DFT results

Crystal	Space group	System	Theory	Remark	Result	lab value
rock-salt HfN	Fm-3m	-	revPBE	-	average DOS within approximately ±0.2 eV of the Fermi level 0.316 states/eV per atom; avg. Fermi velocity vF 10.52 10⁵ m/s; Hill shear modulus 153.4 GPa; aggregate Young's modulus Y (VRH) 384.8 GPa; elastic tensor component C11 563.2 GPa; elastic tensor component C12 109.9 GPa	shear modulus = 141 GPa (isotropic average), Young's modulus = 420 GPa (ceramic, 298 K, stoichiometric, porosity unknown), C11 = 679 GPa (295 K, neutron scattering), C12 = 119 GPa (rock salt)
Ga2 N3 Y1	P-3m1	-	PW91	-	orientationally averaged effective hole mass (harmonic average) 0.689 m₀	-
WMoS3Se	P3m1	-	DFT-LDA	-	computed band gap Eg 0.68 eV	-
Co1 Cu2 Ti1	P4mm	at 6 GPa	PET-OMAD-S (machine-learned potential)	-	average volume per atom 11.7 A^3/atom	-
Ni1 Ru1 Si4	P4/mmm	-	TPSS	-	computed band gap Eg 0.00 eV	-
TaNbCN	P3m1	-	DFT-LDA	-	average DOS within approximately ±0.2 eV of the Fermi level 0.496 states/eV per atom; avg. Fermi velocity vF 3.796 10⁵ m/s	-
Ge3 Sn1	P63mc	[0001] axis strained uniaxially by -3%	r2SCAN meta-GGA	-	⟨ε⊥⟩ 0.536 %	-
HfZrO4	P-4m2	-	B3LYP	-	computed band gap Eg 6.20 eV	-
Cd1 O3 P1	R3	-	mBJ	-	electron band mass 0.92 m₀	-
AgInBi	Imm2	-	PBE+D3(BJ)	-	average volume per atom 24.4 A^3/atom	-
As1 Li1 Se2	C2/m	-	DFT (PBEsol)	without LO-TO splitting	highest-frequency Γ mode without LO–TO splitting 270 cm-1	-
BaPbTi2O6	Amm2	-	DFT (PBEsol)	-	ρ_calc 7.074 g/cm3; average nearest-neighbour interatomic distance 2.031 angstrom; lattice constant a 7.849 angstrom; unit-cell edge length b 5.635 angstrom; c lattice constant 5.692 angstrom; avg. NN distance at the Pb site (12 neighbors) 2.816 angstrom	-